In experiments on CdO (Fm-3m), the bulk modulus is 147 GPa (powder, high-pressure X-ray diffraction). When CdO (space group F$\bar{4}$3m, #216) is calculated with r2SCAN, the bulk modulus B$_0$ is 108 GPa.

When Li$_3$Cd (space group Fm$\bar{3}$m, #225) is calculated with vdW-DF2, the elastic modulus C$_{44}$ is 22.84 GPa and the Poisson's ratio (Voigt–Reuss–Hill average) is 0.366.

When HgCoF$_4$ (space group Pbcn, #60) is calculated with PBE+U, the mean atomic volume is 14.2 Å³ per atom.

When a sheet of ZrNBr (+2% biaxial strain in its plane) is calculated with PBEsol, the electron affinity (EA) is 4.88 eV.

We ran PBE on a two-dimensional crystal of Sb$_4$S$_3$Se$_3$ (strained +1% along both in-plane axes) (remark: doubtful) and found that its ionisation energy is 5.61 eV.

We ran rigid-ion Morse (force field) on TiSiO$_4$ (space group I$\bar{4}$, #82) and found that its lowest zone-centre optic mode frequency (negative when imaginary) is 79.07 cm-1.

When CrMn$_2$Ni$_3$P$_3$ (space group Amm2, #38) is calculated with PBEsol, the mean atomic volume is 11.0 Å³ per atom.

We ran PBE on Sc2GaAlSe6 (space group R3) and found that its formation energy is -1.12 eV atom⁻¹.

As measured, MoN (P63mc) has a volume of 10.01 Å³/atom (diffraction). We ran PET-MAD-S 1.6 (machine-learned potential) on delta1-MoN and found that its mean atomic volume is 10.1 Å³ per atom.

We ran PBEsol on Ca2In2O5 (space group I4/mmm) and found that its lowest zone-centre optic mode frequency (negative when imaginary) is -287.8 cm-1.

We ran PBE on Ca$_2$FeMoBi$_4$ (space group P$\bar{4}$m2, #115) (under 1.5 GPa pressure) and found that its electronic DOS in a window of about ±0.2 eV centered on the Fermi energy is 0.612 states/eV per atom, its spin polarization ratio near the Fermi energy is -16.63 % and its maximum site-projected spin moment is 2.452 μB.

When Cu$_2$As$_2$O$_7$ (space group C2/m, #12) is calculated with LDA, the electronic DOS in a window of about ±0.4 eV centered on the Fermi energy is 0.395 states/eV per atom and the maximum site-projected spin moment is 0.000 μB.